r2SCAN+rVV10 predicts that orthorhombic Cs1 Hg1 Sc1 Se3 [Cmcm] (remark: without LO-TO splitting) has an ω_max(Γ) of 245 1/cm.
r2SCAN+rVV10 with independent particles and HSE06's gap, where absorption reaches 1 per μm gives orthorhombic Ag1 Ga1 Se1 Te1 [I2₁2₁2₁] an optical absorption edge taken at α = 1 μm⁻¹ of 1.41 eV.
HSE06 hybrid DFT gives rhombohedral Na3 S3 Sb1 Se1 [R3m] a computed energy gap of 2.8 eV.
r2SCAN+rVV10 predicts that orthorhombic B2 O5 Ti1 [Amm2] has a heat of formation of -2.7 eV/atom.
HSE06 hybrid DFT gives orthorhombic Bi2 K2 O12 Ta2 W1 [Ama2] a computed energy gap of 3.4 eV.
r2SCAN meta-GGA gives rhombohedral Ni4 P9 Si3 [R3] a √⟨v_F²⟩ of 2.83 10⁵ m/s.
r2SCAN+rVV10 gives orthorhombic As1 Cs2 Li1 O4 [Cmc2₁] a magnetic moment of 0.0 μ_B/atom.
As measured, As1 Na1 S2 (P21/c) has a volume of 23.13 Å³/atom (diffraction). DFT (PBEsol) predicts that orthorhombic As1 Na1 S2 [Fdd2] has a V/N of 21 Å³/atom.
When Cu2ZnSnSe4 (I-4) is measured, the density is 5.689 g/cm³ (tetragonal). r2SCAN meta-GGA predicts that kesterite CZTSe [I4̄] has a crystallographic density D_x of 5.63 g/cm3, a ΔE vs. competing phases of 4 meV/atom and a cohesive energy of the solid of 3.30 eV/atom.
In the lab, Nb3Sb (Pm-3n) shows an electron–phonon coupling constant of 0.3 (A15). linear response in PBEsol gives A15 Nb₃Sb a dimensionless e-ph coupling constant of 0.33.
r2SCAN+rVV10 gives monoclinic Mg2 Ra1 Se4 Sr1 [Cm] a magnetic moment of 0.0 μ_B/atom.
DFT (PBEsol) predicts that orthorhombic Be1 F4 Sn1 [Pmn2₁] has a maximum longitudinal piezoelectric stress coefficient of 0.80 C/m², a maximum longitudinal piezoelectric strain coefficient of 33.8 pC/N, a maximum piezoelectric voltage constant g_33 of 397.4 mV m/N, a maximum shear piezoelectric coefficient of 68.4 pC/N, a hydrostatic piezoelectric coefficient d_h of 31.2 pC/N and a max. k_t² of 30.6 %.
an independent-particle absorption spectrum (r2SCAN, shifted to HSE06's gap) predicts that Ca3Al2N4 [P21/c] has a birefringence (λ = 589 nm) of 0.053, a refractive index at 589 nm of 2.29 and a computed absorption onset relative to the band gap of 0.29 eV.
Boltzmann equation in PET-MAD, on a structure that the potential relaxed and DFT didn't gives hexagonal La2 P4 Zn3 [P6₃/mmc] (temperature: 300) an average lattice thermal conductivity at 300 K from the Boltzmann transport equation with a machine-learned potential of 3.95 W/m·K, a BTE-calculated κ_latt in the direction of easiest heat flow at 300 K (ML interatomic potential) of 4.86 W/m·K, a LTC in the most thermally resistive direction at 300 K from the phonon Boltzmann equation with MLIP force constants of 2.15 W/m·K, a max/min LTC anisotropy at 300 K (MLIP-BTE) of 2.25, an average lattice thermal conductivity without isotope scattering at 300 K from the Boltzmann transport equation with a machine-learned interatomic potential of 4.10 W/m·K and a mean frequency-normalised phonon linewidth at 300 K from MLIP-based Boltzmann transport of 2.2 %.
r2SCAN, for the best-conducting or the mean polarisation predicts that tetragonal Ca1 Pd2 Zn2 [I4/mmm] has a first plasmon energy E_p (best-conducting or mean polarisation) of 6.91 eV.
r2SCAN meta-GGA predicts that cubic Li1 Mg3 Pd4 Sb4 [P4̄3m] has a computed energy gap of 0.0 eV.
As measured, La3 Si2 (P4/mbm) has a density of 5.633 g/cm³ (X-ray). r2SCAN meta-GGA predicts that orthorhombic La3 Si2 [Cmmm] has a crystallographic density D_x of 5.44 g/cm3, a cohesive energy of the solid of 4.83 eV/atom and a DOS at E_F of 0.875 per eV per atom.
r2SCAN meta-GGA predicts that monoclinic Lu2 O12 P3 Rb3 [C2/c] (remark: without LO-TO splitting) has an ω_max(Γ) of 1129 1/cm.
an independent-particle absorption spectrum (r2SCAN, shifted to HSE06's gap) predicts that rhombohedral Na6 Te5 [R3̄m] (gap: HSE06, wavelength: 589, thickness: 500) has a computed absorption onset relative to the band gap of 0.76 eV and a birefringence (λ = 589 nm) of 3.902.
r2SCAN+rVV10 predicts that orthorhombic Ge1 Hg1 Se3 [C222₁] has a heat of formation of -0.3 eV/atom.
r2SCAN meta-GGA predicts that hexagonal Ni1 Si1 Th1 [P6₃/mmc] has a computed energy gap of 0.0 eV.
r2SCAN meta-GGA predicts that rhombohedral Bi1 Cs2 O6 Re1 [R3m] has a heat of formation of -1.7 eV/atom.
r2SCAN+rVV10, from the optical spectrum gives cubic Li1 Pt1 Sb1 [F4̄3m] an intraband plasma frequency of 7.25 eV.
r2SCAN+rVV10 predicts that Ba2ZnH2 [I4/mmm] has a largest local moment of 0.21 μB, a spontaneous magnetization of 0.00 T, an absolute DOS spin polarization at E_F of 0.0 % and an energy by which FM order is favored over the best competing order of -45 meV per magnetic atom.
Boltzmann equation in r2SCAN+rVV10 predicts that trigonal Cl1 O1 Pt1 S2 Tm1 [P3̄m1] (temperature: 300) has an average phonon broadening relative to mode frequency at 300 K from the BTE with the r2SCAN functional of 0.5 % and a fraction of the phonon thermal conductivity carried by interband tunneling at 300 K (r2SCAN BTE) of 0.0 %.
r2SCAN+rVV10 gives tetragonal Cl5 Cs2 Pd1 [P4/mmm] a crystallographic density D_x of 3.57 g/cm3, a ΔE vs. competing phases of -12 meV/atom, a cohesive energy of the solid of 3.18 eV/atom and a DOS at E_F of 0.06 per eV per atom.
r2SCAN meta-GGA gives orthorhombic As1 K1 Mo1 O6 [Ima2] (spin-unpolarized) a computed energy gap of 2.6 eV.
r2SCAN+rVV10 predicts that tetragonal Hg1 I1 Sr1 [P4/nmm] has a heat of formation of -1.1 eV/atom.
r2SCAN meta-GGA gives Na3YBi2 [P-3m1] a V/N of 28 Å³/atom.
r2SCAN+rVV10 predicts that trigonal thorium dicarbide [P3₁21] has a spin polarization of the current (negative for minority spin) of 0.0 %, a √⟨v_F²⟩ of 6.60 10⁵ m/s, a min. plasma freq. over all directions of 2.35 eV, a resistivity–MFP product of 13.3 10⁻¹⁶ Ω m², a resistivity–mean free path product along the most favorable axis of 9.6 10⁻¹⁶ Ω m² and a ρλ along the worst axis of 55.6 10⁻¹⁶ Ω m².
DFT (PBE) predicts that tetragonal Ca1 Os2 Si2 [I4/mmm] has a magnetic moment of 0.0 μ_B/atom.
Measurements on Na3AlF6 (cryolite, P21/c) find a refractive index of 1.3389 (at 589 nm, anisotropic crystal). Measurements on Na3AlF6 (cryolite, monoclinic, P21/c) find a size of the birefringence of 0.001 (at 589 nm, maximum birefringence). r2SCAN, of the electrons alone, at long wavelengths gives trigonal sodium aluminum fluoride [P3̄1c] a n_max − n_min of 0.001 and a refractive index of 1.326.